Simulation summary

crystal, space group, functional, E_f [eV per atom], measured
tetragonal scheelite VBiO4, I41/a, rev-vdW-DF2, -2.11, -
orthorhombic ZnSb, Pbca, revPBE+D3, 0.04, "formation enthalpy = -4.552 kcal/mol, or -0.0987 eV/atom (298 K)"
NbSmO4, C2/c, r²SCANh, -3.46, -
W2BiErO9, Pnma, BEEF-vdW, -2.35, -
Sc2CdS4 thiospinel, -, r2SCAN, -1.83, -
Pd3Gd, Pm-3m, PBEsol, -0.85, "formation enthalpy = -319 kJ/mol (powder, direct synthesis calorimetry)"
CoLuC2, Amm2, BEEF-vdW, -0.28, -
GaMnFe2, Fm-3m, HSEsol, -0.04, -
α-MoMnO4, -, PBEsol, -1.81, "formation enthalpy = -284.8 kcal/mol (298 K, solution calorimetry)"
fluorite-type Ga2Au, -, OFR2, -0.23, -
C-type Dy2O3, -, BEEF-vdW, -3.61, formation enthalpy = -1863.1 kJ/mol (298 K)
PdSe, P42/mbc, revPBE, -0.29, -
BGO (Bi4Ge3O12), -, r²SCAN+rVV10, -1.65, -
B2 AgSc, Pm-3m, HSE06, -0.26, formation enthalpy = -52.5 kJ/mol
cubic perovskite ZrBaO3, -, HSE06, -3.43, formation enthalpy = -1779.5 kJ/mol (298 K)
L12 PdCu3, Pm-3m, AM05, -0.10, -
omeiite (OsAs2), Pnnm, r²SCAN0, -0.44, -
CdI2-type NiTe2, -, BEEF-vdW, -0.19, formation enthalpy = -21 kcal/mol (298 K)
sanbornite (BaSi2O5), -, HSEsol, -3.12, formation enthalpy = -2553.1 kJ/mol (298 K)
α-MoSi2, -, "PET-MAD (a learned potential that was trained on r²SCAN), at its own relaxed structure and not DFT's", -0.47, "formation enthalpy = -132 kJ/mol (298 K, Knudsen effusion)"
Cu2Y, Imma, PBE, -0.28, -
CuRb2Cl4, Cmce, revPBE+D3, -1.47, -
thiospinel V2CuS4, -, optB86b-vdW, -0.85, -
downeyite (SeO2), -, rVV10, -0.76, formation enthalpy = -236.1 kJ/mol (298 K)
Ca5P3O12F, P63/m, r²SCAN+D3, -3.31, "formation enthalpy = -13843 kJ/mol for Ca10(PO4)6F2, or -3.416 eV/atom (apatite)"
FeB-type YPt, Pnma, PBE, -1.26, "formation enthalpy = -208 kJ/mol (powder, direct synthesis calorimetry at 1473 K)"
RbAuI3, C2/m, LDA, -0.65, -
Heusler Rh2CuSn, Fm-3m, PBE, -0.33, -
RuIn3, P42/mnm, r²SCAN+D3, -0.23, -
KAsSe2, Cc, AM05, -0.60, -
Sr(NO3)2, Pa-3, BLYP, -1.03, formation enthalpy = -978 kJ/mol (298 K)
AgGdGe, P-62m, vdW-DF-cx, -0.70, -